Computed values

rhombohedral K<sub>2</sub>CdSe<sub>2</sub>O<sub>6</sub> [R-3m, no. 166] was studied in r2SCAN meta-GGA, where its cell parameter a equals 5.711 Å, its unit-cell edge length c equals 18.92 Å, its density ρ equals 4.144 g/cm3 and its mean nearest-neighbour (NN) spacing equals 1.959 Å. As measured, it has a = 5.697, c = 18.949 Å (298 K, diffraction).